Crystal; Space group; expt.; Theory; Result
C₂HCl₅; P2₁/c, no. 14; -; r²SCAN+rVV10; average volume per atom 20.1 Å^3/atom
Sr2Cu3AgAs4; P-4m2; -; DFT-r2SCAN; "imaginary part of the dielectric constant due to interband transitions at 3 eV 9.8; imaginary part of the dielectric constant due to interband transitions at 5 eV 8.0"
La₂Se₃; P3̄m1, no. 164; -; r²SCAN+rVV10; electron effective mass m* 0.83 m_e
Rb2MoS4; Pnma; volume = 30.18 Å³/atom (293 K, diffraction); r²SCAN+rVV10; average volume per atom 29.5 Å^3/atom
Ca2Pd4Sb3; Cmce; -; DFT-r2SCAN; ρλ product along the least favorable axis 30.2 ×10⁻¹⁶ Ω m²
Ge₂Ru₂Sm; I4/mmm, no. 139; -; DFT-r2SCAN; "unscreened free-carrier plasma energy ħω_p 4.45 eV; unscreened plasma energy (minimum over polarisation directions) 3.74 eV; first (lowest) plasmon energy 15.26 eV; α_s (opaque sample) 50 %; luminous transmittance of a 10 nm thick film 30 %; hyperbolic spectral bandwidth Δ(ħω) 0.00 eV"
MnN₆Ti₅; C2/m, no. 12; -; DFT-r2SCAN; calculated E_g 0.00 eV
Ga₂Pt₂Zn; P3̄m1, no. 164; -; DFT-r2SCAN; formation enthalpy -0.63 eV atom⁻¹
Ge₂LaPtRh; P4/nmm, no. 129; -; DFT-r2SCAN; average interband dielectric loss factor ε″ over the 800–2500 nm band 35
HgPdS₂; C2/c, no. 15; -; r²SCAN+rVV10 shifted to the HSE06 gap; "long-wavelength refractive index 2.73; high-frequency dielectric constant ε_∞ 7.47; refractive index at 589 nm 3.06; birefringence in the long-wavelength limit 0.263; birefringence at 589 nm 0.436; direct-transition absorption onset at α = 1 × 10⁴ cm⁻¹ 2.51 eV"
Ni₆P₅Sc₃; Pmmn, no. 59; -; DFT-r2SCAN; ρλ product along the least favorable axis 30.1 ×10⁻¹⁶ Ω m²
AgCuGa; P4/nmm, no. 129; -; DFT-r2SCAN; average volume per atom 14.7 Å^3/atom
F₆MoZn; P3̄1c, no. 163; -; DFT-HSE06; calculated smallest direct band-gap energy E_g,dir 2.26 eV
C₃S₃Ta₂Ti₄; C2/c, no. 15; -; DFT-r2SCAN; "partial DOS of Ti 3d states at E_F per eV and Ti atom 0.75; partial DOS of Ta 5d states at E_F per eV and Ta atom 0.44; partial DOS of C 2p states at E_F per eV and C atom 0.056; partial DOS of S 3p states at E_F per eV and S atom 0.082"
C4H12Cl4FeP; P63mc; -; r²SCAN+rVV10; "hole eff. mass (ab plane) 5.4 m_e; hole mass parallel to the c-axis 5.4 m_e"
Fe₂MnTa₃; Cmmm, no. 65; -; DFT-r2SCAN; "ρλ product along the least favorable axis 16.1 ×10⁻¹⁶ Ω m²; transport spin polarisation 5 %"
Au₂MgSi₂Sr; P3̄m1, no. 164; -; DFT-r2SCAN; "CIELAB lightness 71; redness (a*) 5; CIE b* 3; CIELAB chroma C* 5"
O₂SeTb₂; P3̄m1, no. 164; -; r²SCAN shifted to the HSE06 gap; "long-wavelength refractive index 2.25; high-frequency dielectric constant ε_∞ 5.06; refractive index at 589 nm 2.32; birefringence in the long-wavelength limit 0.035; birefringence at 589 nm 0.035; Abbe number V_d 24"
CuGaV₂; Pmmm, no. 47; -; DFT-r2SCAN; "magnitude of C_Q(Cu) 25.2 MHz; highest zero-field quadrupole resonance frequency of the Cu nuclei 13.1 MHz; electric field gradient (EFG) V_zz at gallium nuclei -7.58 ×10²¹ V/m²; Ga-site field-gradient asymmetry parameter 0.55; magnitude of C_Q(Ga) 31.4 MHz; highest zero-field quadrupole resonance frequency of the Ga nuclei 16.5 MHz"
Y7Ta3O18; P-1; -; DFT-r2SCAN; average volume per atom 12.8 Å^3/atom
RbZnPuTe3; Cmcm; -; r²SCAN+rVV10; "occupied Pu 5f band centre relative to the VBM -0.84 eV; Te 5s electron count per atom (filled states) 1.7; occupied Te 5s band centre relative to the VBM -10.86 eV; Te 5p electron count per atom (filled states) 4.7; occupied Te 5p band centre relative to the VBM -2.27 eV"
Al₃Fe₂; I4/mmm, no. 139; -; DFT-r2SCAN; "electric field gradient (EFG) V_zz at iron nuclei 0.47 ×10²¹ V/m²; Fe-site field-gradient asymmetry parameter 0.25"
BaAuF4; I4/mcm; -; DFT-r2SCAN; "Néel temperature 6.7 K; mean-field ordering temperature 8.9 K; θ_CW -11 K; magnon band width 5.5 meV; maximum magnon velocity v_max 4.4 km/s; slowest magnon speed 2.1 km/s"
Co₂PtZr₅; I4/mcm, no. 140; -; DFT-r2SCAN; "N(E_F) including spin-orbit coupling 1.05 per eV per atom; cohesive energy including spin-orbit coupling 5.70 eV atom⁻¹"